Compound	Symmetry	System	Theory	Remark	Result	lab value
tetragonal NiCoLaAs2	I-4m2, no. 119	under uniaxial strain of -3% in the [001] direction	rMS-RPBEl	doubtful: it relaxed to a cell whose proportions differ from the given one's by over 8%	net moment 0.34 μB/atom	-
rhombohedral MoSiC2	R3m, no. 160	-	PET-MAD-S 1.6 (machine-learned potential)	-	volume 11.5 Å³/atom	-
orthorhombic NiCoPdPt	Imma, no. 74	-	LDA (VWN)	-	density of states within about 0.4 eV of the Fermi level 1.473 states/eV per atom; spin polarisation near the Fermi level -60.09 %; largest spin moment on one atom 1.952 μB	-
rhombohedral BiSr2SbO6	R-3, no. 148	-	HSE	-	density 6.784 g/cm³; mean distance to the nearest neighbour 2.127 Å; lattice constant a 5.988 Å; lattice constant c 14.24 Å; mean distance from Bi to its 6 nearest neighbours 2.327 Å; mean distance from Sb to its 6 nearest neighbours 1.992 Å	-
trigonal In3NAs2	P3m1, no. 156	-	SG4	-	volume 23.5 Å³/atom	-
In3GaAl2P4As2	Cm	-	GGA-PBEsol	-	hole mass (harmonic mean over directions) 0.166 m_e; shear modulus (Hill average) 36.89 GPa; Young's modulus (Hill average) 94.37 GPa; highest zone-centre vibration of the computed cell 412.8 cm⁻¹; energy of mixing from Ga2AlP2As and In2AlP2As in the Cm structure -4.431 meV/atom; Poisson's ratio (Hill average) 0.279	-
Sr3VAsO8	R3m	-	HSE	-	volume 14.1 Å³/atom	-
CsCuF5	C2/m	on the lattice of CsAgF5	HSE	-	calculated band gap 0.00 eV	-
trigonal Cu2Cd2Ca3As4	P-3m1, no. 164	-	HSE	-	lowest optical phonon at the zone centre (negative if imaginary) 50.22 cm⁻¹	-
rock salt ZnO	Fm-3m, no. 225	under uniaxial strain of +0.75% in the [001] direction	SCAN+rVV10	-	volume 9.7 Å³/atom	unstrained ZnO (P63mc): volume = 11.80 Å³/atom (diffraction)
Cu2ZnSiSSe3	Cm	-	HSE	-	volume 20.6 Å³/atom	-
trigonal Ca3P2	P-3m1, no. 164	-	GGA-PBEsol	-	density 2.397 g/cm³; mean distance to the nearest neighbour 2.860 Å; lattice constant a 4.700 Å; lattice constant c 6.596 Å; mean distance from the P site to its 8 nearest neighbours 3.033 Å	Ca3P2 (tetragonal): density = 2.51 g/cm³ (288 K)
tetragonal Al2Pt2La	P4/mmm, no. 123	-	HSE	-	density of states within about 0.2 eV of the Fermi level 0.529 states/eV per atom	-
4H-SnS2	-	(0001) in-plane biaxial strain of +1%	DD-r²SCANH	-	calculated band gap 2.24 eV	unstrained SnS2 (4-layer polytype, P63mc): band gap = 2.22 eV (optical absorption)
tetragonal GaYN2	P-4m2, no. 115	-	GGA-PBEsol	-	energy of formation -0.91 eV/atom	-
cubic FeAlSr2O6	Fm-3m, no. 225	-	TPSS	not the ground state; doubtful: the cell and its end members may not have kept one structure	energy of mixing from SrFeO3 and SrAlO3 in the Pm-3m structure -33.49 meV/atom	-
KTlBa2Br6	R3	-	PET-OMat-S (machine-learned potential)	-	energy of formation -1.97 eV/atom	-
monoclinic Al6Ti3Zr2Hf	C2/m, no. 12	-	WC	doubtful: it includes the strain energy of another functional's geometry	energy of formation -0.41 eV/atom	-
monoclinic SnCaPb2Te4	P2/m, no. 10	-	r²SCAN	doubtful	mean electron mass 0.14 m_e	-
orthorhombic BiZnI	Cmcm, no. 63	-	LDA	-	lowest optical phonon at the zone centre (negative if imaginary) 12.38 cm⁻¹	-
chalcopyrite CdSiAs2	I-42d, no. 122	-	HSE	-	lattice constant a 5.918 Å; lattice constant c 10.96 Å; density 5.024 g/cm³; mean distance to the nearest neighbour 2.437 Å; shortest distance from Cd to its first shell of neighbours 2.651 Å; longest distance from Cd to its first shell of neighbours 2.651 Å	a = 5.884, c = 10.882 Å (chalcopyrite, 298 K), density = 5.12 g/cm³ (chalcopyrite, X-ray density, X-ray diffraction)
triclinic Si2Sb2Te5Se	P1, no. 1	-	rVV10	-	mean electron mass 0.11 m_e	-
β-Mg2Si	-	under uniaxial strain of +2% in the [111] direction	GGA-PBEsol	without LO-TO splitting	top optical phonon 283 cm-1	unstrained Mg2Si (Fm-3m): highest zone-centre phonon = 267 cm⁻¹ (at 300 K)
rhombohedral NaH3N3C3O3Cl	R3m, no. 160	-	r²SCAN	-	static permittivity 4.1	-
double perovskite TaLa2NaO6	-	(010) in-plane biaxial strain of -0.8%	GGA-PBEsol	without LO-TO splitting	top optical phonon 728 cm-1	-
cubic InIr2Ta	Fm-3m, no. 225	-	AM05	-	volume 16.2 Å³/atom	-
monoclinic MgSr5SeS5	Cm, no. 8	-	GGA-PBEsol	-	mean electronic relative permittivity 5.137; long-wavelength refractive index (mean over directions) 2.267	-
InAl3N2As2	P3m1	+1% biaxial strain in the (11-20) plane	vdW-DF2	-	density of states within about 0.2 eV of the Fermi level 0.093 states/eV per atom; energy relative to the unstrained cell 1.345 meV/atom; mean in-plane stress, positive in tension 1.141 GPa	-
tetragonal Al4Ir5RuMo2	I4/mmm, no. 139	+1.6% strain along the [100] axis, no transverse cell relaxation	LDA	-	density of states within about 0.4 eV of the Fermi level 0.334 states/eV per atom	-
tetragonal GaAuNi2	P4/mmm, no. 123	-	GGA-PBEsol	-	lowest optical phonon at the zone centre (negative if imaginary) 102.5 cm⁻¹; resistivity from phonons at 300 K (in the basal plane) 33.07 μΩ cm; resistivity from phonons at 300 K (along c) 24.14 μΩ cm; electron-phonon coupling constant λ 0.136; electrons' mean free path at 300 K 11.29 nm	-
tetragonal NiPtRu2	P4mm, no. 99	-	r²SCAN	-	resistivity times mean free path, ρλ (in the basal plane) 4.354 10⁻¹⁶ Ω m²; resistivity times mean free path, ρλ (along c) 7.663 10⁻¹⁶ Ω m²	-
rhombohedral Zn2Cd2MgSe5	R3m, no. 160	-	r²SCAN	-	calculated band gap 1.50 eV	-